First-principles data

HSE06 gives MgV2O6 [R-3, No. 148] a calculated energy band gap of 3.93 eV.
DD-r2SCANH with spin-orbit coupling gives Cu3TaSe2S2 [Pmn21, No. 31] a calculated energy band gap of 1.40 eV.
HSE06 predicts that Ag4Zn2Br7Cl [P-43m, No. 215] has a calculated energy band gap of 2.73 eV.
r2SCAN gives CsZr9Se12 [P-62m, No. 189] (no spin) a calculated energy band gap of 0.00 eV.
HSE06 gives Ho2MgZrO6 [P21/c, No. 14] (remark: 4f levels left out) a calculated energy band gap of 6.32 eV.
HSE06 gives In2SbAs [P41212, No. 92] a calculated energy band gap of 0.46 eV. When InAs0.50Sb0.50 (alloy, zinc blende, F-43m) is measured, the band gap is 0.11 eV (film, 5 K, magneto-infrared transmission).
HSE06 predicts that Cd8SnSi3O16 [C222, No. 21] has a calculated energy band gap of 2.75 eV.
r2SCAN gives TlIn2Ga2O6(AsO4) [R-3, No. 148] a calculated energy band gap of 1.57 eV.
HSE06 gives TlNb3O8 [C2/m, No. 12] a calculated energy band gap of 3.31 eV.
r2SCAN predicts that Hf4Ni3Pd9 [P-6m2, No. 187] has a calculated energy band gap of 0.00 eV.
DD-r2SCANH with spin-orbit coupling gives anatase-type ZrO2 a calculated energy band gap of 6.65 eV. Measurements on ZrO2 (phase not stated) find a band gap of 5.8 eV.
r2SCAN+rVV10 predicts that Zn2SbN3 [Imm2, No. 44] has a calculated energy band gap of 0.07 eV. In experiments on Zn2SbN3 (alloy, P63mc), the band gap is 1.55 eV (film, 4.25 K, near-band-edge photoluminescence).
HSE06 predicts that Y2MgTe4 [R-3m, No. 166] has a calculated energy band gap of 1.80 eV.
r2SCAN+rVV10 gives MoTe2O7 [P21/c, No. 14] a calculated energy band gap of 3.14 eV.
HSE06 predicts that Sn(SO4)F2 [P21/c, No. 14] has a calculated energy band gap of 5.97 eV.
r2SCAN predicts that Ba6Sr4V6O25 [P1, No. 1] has a calculated energy band gap of 2.53 eV.